Within PET-OMat-S (machine-learned potential), MnNi3 [#123] is found to have an atomic volume of 10.8 Å3/atom. Experiment gives MnNi3 (Pm-3m) a volume of 11.60 Å³/atom (diffraction).
Within PET-OMat-S (machine-learned potential), Ag3CuI4 [#166] is found to have an atomic volume of 27.6 Å3/atom.
α-cristobalite silica (under uniaxial strain of -1.5% in the [001] direction) was studied in Tersoff (force field), where its atomic volume equals 15.2 Å3/atom. In the lab, unstrained SiO2 (P41212) shows a volume of 14.40 Å³/atom (338 K, diffraction).
lutetium niobate [#115] was studied in PET-MAD-S 1.6 (machine-learned potential), where its atomic volume equals 11.0 Å3/atom.
nitratine (sodium nitrate) was studied in PET-MAD-S 1.6 (machine-learned potential), where its atomic volume equals 12.2 Å3/atom. Experiment gives it a volume of 12.69 Å³/atom (diffraction).
cubic tungsten trioxide (under uniaxial strain of -3% in the [110] direction) was studied in DFT-PBE, where its atomic volume equals 13.7 Å3/atom. In the lab, unstrained WO3 (P21/c) shows a volume of 13.22 Å³/atom (diffraction).
Within r2SCAN+rVV10, Ge4Se3Te [#6] (-1.2% (001) biaxial strain) is found to have an atomic volume of 24.5 Å3/atom.
Within PET-OMAD-S (machine-learned potential), LiPt6Cd [P4/mmm] is found to have an atomic volume of 14.9 Å3/atom.